Calculated properties

| Compound | Space group | expt. | Theory | Remark | Transverse speed of sound in a polycrystal [km/s] | Elastic Debye temperature [K] |
|---|---|---|---|---|---|---|
| Li2Ba2ZrSeS4 | C2/m | - | PET-OMat-S (machine-learned potential) | - | 2.551 | 288.2 |
| ZrCuGaAl | Pmmm | - | DFT-PBEsol | - | 3.370 | 443.6 |
| Rh5PtAu2Zn4 | I4/mmm | - | PET-OMAD-S (machine-learned potential) | - | 2.123 | 295.5 |
| YMnPb | P63/mmc | - | DFT-HSE06 | - | 2.236 | 253.4 |
| Cu2CdSnSe3S | Cm | - | DFT-PBEsol | - | 1.994 | 234.2 |
| InAl2Sb3 | Pmn21 | - | DFT-PBEsol | - | 2.331 | 246.1 |
| SrAg2Ga | R-3m | - | DFT-PBEsol | - | 1.864 | 215.7 |
| La2In2SiGe3 | P3m1 | - | MACE-MPA-0 (machine-learned potential) | - | 1.761 | 201.8 |
| Ba2SrNiO4 | C2/c | - | rigid-ion Morse (force field) | doubtful: it relaxed to a cell whose proportions differ from the given one's by over 8% | 2.285 | 289.9 |
| TaNiCoCu3 | R3m | - | MACE-MPA-0 (machine-learned potential) | - | 2.689 | 387.6 |
| Zr2Nb2SnGe | Cmcm | - | DFT-HSE06 | - | 2.806 | 345.6 |
| Mg4TaPN6 | Cm | - | DFT-PBEsol | - | 3.773 | 546.9 |
| AgPd3Al3 | Imm2 | - | PET-OMAD-S (machine-learned potential) | - | 2.104 | 287.4 |
| YNiC2 | Amm2 | YNiC2 (Cm): Debye temperature = 582 K (calorimetric, relaxation calorimetry) | DFT-PBEsol | - | 4.170 | 604.7 |
| La2Zr2BiPb | Imma | - | PET-MAD-S 1.6 (machine-learned potential) | - | 1.827 | 196.6 |
| CdBe2S2Se | C222 | - | DFT-PBEsol | - | 3.079 | 400.6 |
| Y4SeS3Te2 | C2 | - | SevenNet-l3i5 (machine-learned potential) | - | 2.131 | 225.4 |
| Mg2SbAs3 | C2 | - | SevenNet-0 (machine-learned potential) | - | 1.546 | 174.2 |
| W2SiGe | P2/m | - | DFT-HSE06 | - | 2.430 | 330.7 |
| GaAl4As3P2 | R3m | - | DFT-PBEsol | - | 3.476 | 412.0 |
| Tl3SeCl | C2/m | - | rVV10 | - | 0.857 | 90.08 |
| MgCd2HgTe4 | Pm | - | DFT-PBEsol | - | 1.511 | 156.1 |
| CaCrMnP2 | I-4m2 | - | DFT-HSE06 | doubtful: it relaxed to a cell whose proportions differ from the given one's by over 8% | 2.593 | 327.7 |
| KAuSe | Cmcm | - | DFT-PBEsol | - | 1.093 | 117.8 |